Computed values

Within r2SCAN, tetragonal BeV2SiO8 [P-4, No. 81] is found to have a calculated least direct gap of 3.64 eV.

Within HSE06, monoclinic SnGeS3 [P2_1/c, No. 14] is found to have a calculated least direct gap of 2.34 eV. As measured, SnGeS3 (P21/c) has a band gap of 2.23 eV.

Within HSE06, orthorhombic MnZn2As2 [Pmmn, No. 59] is found to have a calculated least direct gap of 0.97 eV and a density of 5.34 g/cm³.

orthorhombic Ba2InHO3 [Immm, No. 71] was studied in HSE06, where its calculated least direct gap equals 4.58 eV.

Within r2SCAN+U, FrFeMo2O8 [Pnma] is found to have a calculated least direct gap of 3.00 eV.

Within HSE06, paraelectric lithium tantalate is found to have a calculated least direct gap of 4.87 eV. As measured, LiTaO3 (R3c) has a smallest direct gap of 4.9 eV (298 K).

tetragonal YZnAsO [P4/nmm, No. 129] was studied in HSE06, where its calculated least direct gap equals 1.81 eV. In experiments on it, the band gap is 1.9 eV (optical).

rhombohedral Ba2LaSbO6 [R-3, No. 148] was studied in HSE06, where its calculated least direct gap equals 6.00 eV, its density equals 6.54 g/cm³ and its energy above competing phases equals -58 meV/atom.

Within HSE06, trigonal Ca3PtI4 [P-3m1, No. 164] is found to have a calculated least direct gap of 2.35 eV.

Within r2SCANh, ilmenite-type calcium stannate is found to have a calculated least direct gap of 5.01 eV and a density of 5.18 g/cm³. Measurements on CaSnO3 (perovskite type, Pnma) find a density of 5.572 g/cm³ (X-ray cell volume).

Fe2Si2O7 [C2/m] was studied in r2SCAN, where its calculated least direct gap equals 1.86 eV.

Within HSE06, AlPO4-34 [R-3] is found to have a calculated least direct gap of 7.51 eV.

Mg4CdTe5 [R3m] was studied in HSE06, where its calculated least direct gap equals 2.55 eV.

Within HSE06, hexagonal InPaF6 [P-6, No. 174] is found to have a calculated least direct gap of 2.28 eV.

Within HSE06, monoclinic Li4Fe6O11 [C2, No. 5] is found to have a calculated least direct gap of 4.28 eV and a density of 3.61 g/cm³.

tetragonal Ho5O5BrCl4 [P4/ncc, No. 130] was studied in HSE06 (remark: 4f levels left out), where its calculated least direct gap equals 6.14 eV.

Within r2SCAN+U+rVV10, triclinic RbMn(OH)4 [P-1, No. 2] is found to have a calculated least direct gap of 2.48 eV.

pyrochlore Lu2V2O7 [Fd-3m] was studied in HSE06, where its calculated least direct gap equals 2.41 eV and its density equals 7.74 g/cm³.

rhombohedral Cu2TcCl6 [R-3, No. 148] was studied in HSE06, where its calculated least direct gap equals 1.93 eV.

tetragonal Rb2SrTa2O7 [I4/mmm, No. 139] was studied in PBE0, where its calculated least direct gap equals 4.91 eV, its density equals 6.72 g/cm³ and its energy above competing phases equals -36 meV/atom.

Within HSE06, monoclinic vanadium(V) bromide [C2/m, No. 12] is found to have a calculated least direct gap of 1.38 eV.

Within HSE06, CsRbMg2F6 [Fm-3m] is found to have a calculated least direct gap of 9.03 eV.

hexagonal NaSnN [P6_3mc, No. 186] was studied in HSE06, where its calculated least direct gap equals 2.14 eV.

Within HSE06, hexagonal FrCsSe2 [P6_3/mmc, No. 194] is found to have a calculated least direct gap of 2.09 eV.

Within r2SCAN, V2SbAsO6 [R3] is found to have a calculated least direct gap of 0.78 eV.

orthorhombic AgCrF4 [Fdd2, No. 43] was studied in r2SCAN+U, where its calculated least direct gap equals 2.29 eV.

Within r2SCAN, rhombohedral BiRuF6 [R-3, No. 148] is found to have a calculated least direct gap of 0.81 eV.

RbTl2SbF6 [P1] was studied in HSE06, where its calculated least direct gap equals 5.20 eV.

tetragonal CsRbBr2 [P4/mmm, No. 123] was studied in HSE06, where its calculated least direct gap equals 5.66 eV.

Within HSE06, rhombohedral K3Ag3Sb2 [R-3m, No. 166] is found to have a calculated least direct gap of 1.79 eV and a density of 4.43 g/cm³.

hexagonal RbLiTeO3 [P6_3, No. 173] was studied in PBE, where its calculated least direct gap equals 4.12 eV.

monoclinic BiCdO2I [P2_1/m, No. 11] was studied in HSE06, where its calculated least direct gap equals 3.04 eV, its density equals 6.79 g/cm³ and its energy above competing phases equals -34 meV/atom. Measurements on BiCdO2I (alloy, I4/mmm) find a band gap of 2.52 eV (nanostructure, optical absorption edge).